Simulation summary

Within DFT (r2SCAN), Ti2Pt2PbSi [R3m, no. 160] is found to have a volume per atom of 19 Å^3/atom. AuCrO2 [P6_3/mmc, no. 194] was studied in DFT (PBEsol) (remark: not the ground state), where its volume per atom equals 12 Å^3/atom. Within DFT (r2SCAN), MgSnPAs [Cc, no. 9] is found to have a volume per atom of 26 Å^3/atom. Ca2TiPtO6 [I4/m, no. 87] was studied in DFT (r2SCAN), where its volume per atom equals 11 Å^3/atom. half-Heusler ScPdBi [F-43m, no. 216] was studied in DFT (r2SCAN), where its volume per atom equals 23 Å^3/atom. YScSn [P4/nmm, no. 129] was studied in DFT (LDA), where its volume per atom equals 25 Å^3/atom. Sc2InN3 [P-3m1] (at 4 GPa) was studied in DFT (r2SCAN), where its volume per atom equals 12 Å^3/atom. Within DFT (r2SCAN), magnesium silver antimonide [F-43m, no. 216] is found to have a volume per atom of 23 Å^3/atom. Experimentally, MgAgSb (I-4c2) has a volume of 22.27 Å³/atom (diffraction). Within MACE-MPA-0 (machine-learned potential), Hf2MoPd [P4/mmm, no. 123] is found to have a volume per atom of 18 Å^3/atom. Within AM05, BaPdP [P-6m2, no. 187] is found to have a volume per atom of 24 Å^3/atom. CdAlB4 [Immm] was studied in SevenNet-l3i5 (machine-learned potential), where its volume per atom equals 10 Å^3/atom. YRh2NiB [P4/mmm, no. 123] was studied in PET-OMat-S (machine-learned potential), where its volume per atom equals 14 Å^3/atom. Within DFT (r2SCAN), La4N2S3 [C2/c, no. 15] (+3% uniaxial strain along [010]) is found to have a volume per atom of 24 Å^3/atom. Within PET-MAD-S 1.6 (machine-learned potential), TiTaMnNi [F-43m] (-1% biaxial strain in the (001) plane) is found to have a volume per atom of 14 Å^3/atom. Within hybrid DFT (HSE06), Cu10InSn [C2/m, no. 12] (-1.6% biaxial strain in the (010) plane) is found to have a volume per atom of 13 Å^3/atom. Within DFT (r2SCAN), platinum pernitride [Pa-3, no. 205] (+1.6% biaxial strain in the (001) plane) is found to have a volume per atom of 10 Å^3/atom. LaGaSe2 [P2_1, no. 4] was studied in HISS+SOC, where its volume per atom equals 25 Å^3/atom. Mg2As2S4BrCl [Cm, no. 8] was studied in DFT (PBEsol), where its volume per atom equals 21 Å^3/atom. Within hybrid DFT (HSE06), HfCr5Ga2 [P-4m2, no. 115] is found to have a volume per atom of 13 Å^3/atom. methane [C2/c, no. 15] (at 2 GPa) was studied in rVV10, where its volume per atom equals 7 Å^3/atom. In3GaAs4 [P-4m2, no. 115] (+0.75% biaxial strain in the (110) plane) was studied in BEEF-vdW, where its volume per atom equals 29 Å^3/atom. BeZn2PbTe4 [P-42m] was studied in PET-OMat-S (machine-learned potential), where its volume per atom equals 32 Å^3/atom. ZrSiSe [P4/nmm] was studied in DFT (PBEsol), where its volume per atom equals 18 Å^3/atom. Experimentally, it has a volume of 18.30 Å³/atom (diffraction). Within DFT (PBEsol), La2RuP [Amm2, no. 38] is found to have a volume per atom of 23 Å^3/atom.